Hf2CN in P4/mmm by r²SCAN → density of states N(E) averaged over approximately EF ± 0.2 eV 0.215 states/eV per atom, average Fermi velocity 9.239 10⁵ m/s
TaV2CN2 in P3m1 by PBE → density of states N(E) averaged over approximately EF ± 0.2 eV 0.504 states/eV per atom
NbMoN2 in P6_3/mmc by RPBE → density of states N(E) averaged over approximately EF ± 0.2 eV 0.300 states/eV per atom
Cu3Au-type Pt3In by PBEsol → density of states N(E) averaged over approximately EF ± 0.2 eV 0.750 states/eV per atom, average Fermi velocity 3.922 10⁵ m/s, direction-averaged Drude plasma frequency 4.945 eV, directionally averaged resistivity–mean free path product 9.394 10⁻¹⁶ Ω m²
LiPd2Sn in Fm-3m, using the ScPd2Sn cell parameters by LDA → density of states N(E) averaged over approximately EF ± 0.2 eV 0.434 states/eV per atom, average Fermi velocity 8.119 10⁵ m/s
B2 RuAl by r²SCAN → density of states N(E) averaged over approximately EF ± 0.2 eV 0.758 states/eV per atom, average Fermi velocity 5.806 10⁵ m/s, direction-averaged Drude plasma frequency 8.025 eV, directionally averaged resistivity–mean free path product 5.553 10⁻¹⁶ Ω m²
fluorite-type LaH2 in Fm-3m, -1% biaxial strain parallel to (001) by PBEsol → density of states N(E) averaged over approximately EF ± 0.2 eV 0.316 states/eV per atom, average Fermi velocity 5.094 10⁵ m/s, direction-averaged Drude plasma frequency 3.962 eV, Drude ħω_p (ab-plane component) 4.003 eV, unscreened plasma frequency along c 3.879 eV, directionally averaged resistivity–mean free path product 16.64 10⁻¹⁶ Ω m² [lab value: LaH2 (Fm-3m): plasma energy = 3.88 eV (film, ellipsometry)]
cubic TiH2 by LDA → density of states N(E) averaged over approximately EF ± 0.2 eV 0.554 states/eV per atom, average Fermi velocity 1.974 10⁵ m/s
TiMoC in R3m by PBEsol → density of states N(E) averaged over approximately EF ± 0.2 eV 0.723 states/eV per atom, average Fermi velocity 2.652 10⁵ m/s, direction-averaged Drude plasma frequency 3.411 eV, Drude ħω_p (ab-plane component) 3.329 eV, unscreened plasma frequency along c 3.571 eV, directionally averaged resistivity–mean free path product 13.19 10⁻¹⁶ Ω m²
kotulskite (PdTe) in P6_3/mmc, 3 GPa by r²SCAN → density of states N(E) averaged over approximately EF ± 0.2 eV 0.458 states/eV per atom, average Fermi velocity 6.040 10⁵ m/s, direction-averaged Drude plasma frequency 5.758 eV, Drude ħω_p (ab-plane component) 5.212 eV, unscreened plasma frequency along c 6.719 eV, directionally averaged resistivity–mean free path product 10.09 10⁻¹⁶ Ω m²
D03 Cu3Al, +1.6% biaxial strain parallel to (001) by PBE → density of states N(E) averaged over approximately EF ± 0.2 eV 0.262 states/eV per atom, average Fermi velocity 11.90 10⁵ m/s
AgCuAl in P3m1, using the PtCuAl cell parameters by PBEsol → density of states N(E) averaged over approximately EF ± 0.2 eV 0.299 states/eV per atom, average Fermi velocity 8.941 10⁵ m/s, direction-averaged Drude plasma frequency 7.724 eV, Drude ħω_p (ab-plane component) 7.409 eV, unscreened plasma frequency along c 8.319 eV, directionally averaged resistivity–mean free path product 8.841 10⁻¹⁶ Ω m²
LaIn3 in Pm-3m, under uniaxial strain of +1.5% in the [110] direction by revPBE → density of states N(E) averaged over approximately EF ± 0.2 eV 0.529 states/eV per atom
B2 W0.5Mo0.5 by r²SCAN → density of states N(E) averaged over approximately EF ± 0.2 eV 0.485 states/eV per atom, direction-averaged Drude plasma frequency 7.340 eV, directionally averaged resistivity–mean free path product 7.544 10⁻¹⁶ Ω m²
Ru2Ge3 in I4/mmm by PBE → density of states N(E) averaged over approximately EF ± 0.2 eV 0.660 states/eV per atom, spin polarization ratio near the Fermi energy 12.59 %, highest spin moment of any atom 0.513 μB
ordered CdS0.5Te0.5 in R-3m by LDA → density of states N(E) averaged over approximately EF ± 0.2 eV 0.282 states/eV per atom, average Fermi velocity 4.826 10⁵ m/s